{"formula": "YNi2B2C", "sg": "I4/mmm", "case": "at 6 GPa", "xc": "DFT-PBE", "density of states within about 0.2 eV of the Fermi level [states/eV per atom]": 0.458, "Drude plasma energy (mean over directions) [eV]": 4.580, "Drude plasma energy (in the basal plane) [eV]": 4.806, "Drude plasma energy (along c) [eV]": 4.090, "resistivity times mean free path, ρλ (mean over directions) [10⁻¹⁶ Ω m²]": 10.22, "resistivity times mean free path, ρλ (in the basal plane) [10⁻¹⁶ Ω m²]": 9.313, "expt.": "YNi2B2C (I4/mmm) at ambient pressure: plasma energy = 4.25 eV (reflectance and EELS), plasma energy = 4.25 eV (by reflectance and electron energy loss)"}
{"formula": "Ba2SrZr2SnO9", "sg": "P3m1, trigonal", "case": "+2% (0001) biaxial strain, out-of-plane dimension fixed", "xc": "PBE0@PBE", "calculated band gap [eV]": 6.3}
{"formula": "InNbP2I2", "sg": "P2/m, monoclinic", "xc": "vdW-DF-C09", "formation energy [eV per atom]": -0.3}
{"formula": "Ti6CN5", "sg": "P2/m, monoclinic", "case": "ε = +3% along [010], all other strain components zero", "xc": "MACE-MPA-0 (machine-learned potential)", "energy relative to the unstrained cell [meV/atom]": 12.78, "uniaxial stress, positive in tension [GPa]": 13.74}
{"formula": "Ag-Sn compound AgSn2", "sg": "Fm-3m, cubic", "xc": "PW91", "volume [Å³ per atom]": 26}
{"formula": "hexagonal close-packed Ru", "xc": "rSCAN", "density of states within about 0.2 eV of the Fermi level [states/eV per atom]": 0.793, "mean Fermi velocity [10⁵ m/s]": 6.944}
{"formula": "tin zinc oxide (SnZnO2)", "sg": "P4mm, tetragonal", "xc": "revPBE+D3", "remark": "doubtful", "hole mass (harmonic mean over directions) [m_e]": 1.031}
{"formula": "hafnium zirconium nitride (Hf5Zr2N7)", "sg": "C2/m, monoclinic", "case": "under 3 GPa pressure", "xc": "DFT-PBE", "volume [Å³ per atom]": 12}
{"formula": "Sn2Si3Ge5", "sg": "Imm2, orthorhombic", "case": "ε_biax = -2% in the (001) plane", "xc": "DFT-PBE", "longest distance from Ge to its first shell of neighbours [Å]": 2.654, "strain normal to the (001) plane [%]": 1.571}
{"formula": "Hg7S4Se3", "sg": "R3m, rhombohedral", "xc": "TPSS", "remark": "doubtful: it includes the strain energy of another functional's geometry", "formation energy [eV per atom]": -0.1}
{"formula": "Hf-Rh compound Hf2Rh", "sg": "I4/mcm, tetragonal", "xc": "DFT-PBEsol", "remark": "without LO-TO splitting", "highest zone-center phonon frequency [cm⁻¹]": 223}
{"formula": "scandium indium telluride (ScInTe3)", "case": "free-standing 2D crystal", "xc": "hybrid DFT (HSE06)", "remark": "doubtful", "ionization potential [eV]": 4.6}
{"formula": "BiNbTe4", "sg": "Imma", "case": "+0.5% biaxial strain in the (010) plane", "xc": "DFT-PBEsol", "energy relative to the unstrained cell [meV/atom]": 0.191, "mean in-plane stress, positive in tension [GPa]": 0.209}
{"formula": "HfGeSi2O8", "sg": "I-4m2, tetragonal", "xc": "DFT-PBEsol", "calculated band gap [eV]": 1.6}
{"formula": "A15 Cr3Ga", "sg": "Pm-3n", "case": "on the lattice of V3Ga", "xc": "DFT-PBE", "density of states within about 0.2 eV of the Fermi level [states/eV per atom]": 0.807, "largest spin moment on one atom [μB]": 0.000}
{"formula": "magnesium cadmium fluoride (MgCdF4)", "sg": "Cmmm, orthorhombic", "xc": "DFT (LDA)", "volume [Å³ per atom]": 13}